compound	symmetry	system	theory	remark	atomic volume [Å³ per atom]	measured
AgInS2O8	C2/m	-	MACE-MPA-0 (machine-learned potential)	-	14.7	-
PuRu	Pm3̄m, no. 221	[110] axis strained uniaxially by +2.4%	DFT (r2SCAN)	doubtful	19.7	unstrained PuRu (Pm-3m): volume = 19.03 Å³/atom (diffraction)